Calculated properties

Formula & Space group & System & experimental value & Method & Remark & Result \\
\hline
BSe & R-3m & - & - & r2SCAN+rVV10 & - & atomic volume 16.2 Å³ per atom \\
Cu5Y3 & Cmcm & (021) surface plane & - & r²SCAN & - & vacuum work function 3.15 eV \\
Fe2AlB2 & Cmmm & - & saturation moment per atom 0.5 μB (orthorhombic AlFe2B2 type, powder, SQUID magnetometry) & r²SCAN & - & total magnetic moment per atom 0.60 μ_B/atom \\
scheelite-type NbDyO4 & - & - & NbDyO4 (monoclinic fergusonite, C2/c): band gap 4.93 eV (powder, UV-vis diffuse reflectance) & r2SCAN+rVV10 & 4f levels left out & calculated band-gap energy 4.35 eV \\
W2AlNiO8 & P1 & - & - & r2SCAN+U & - & maximum on-site magnetic moment 1.66 μB; μ_0M_s 0.00 T; magnetic energy difference ΔE = E_other − EFM (lowest-energy other order) -38 meV per magnetic atom \\
La2SrTe3 & P-3m1 & - & - & the Boltzmann equation for a metal (r2SCAN, scaled by Ziman's formula, with PBEsol's spin-orbit correction) & - & phonon-limited resistivity at 77 K from the Ziman formula (r2SCAN, including any spin-orbit correction) 15.20 micro-ohm cm \\
Ti3ON & Imm2 & - & - & r2SCAN+rVV10 & - & density 5.19 g cm⁻³; signed distance to the hull of all other phases (positive above) 54 meV atom⁻¹; atomisation energy per atom 6.47 eV/atom; density of states at the Fermi level 0.66 per eV per atom \\
Ga2Mg3S6 & R3 & (01-12) surface plane & - & r2SCAN+rVV10 & - & surface formation energy 0.68 J m⁻² \\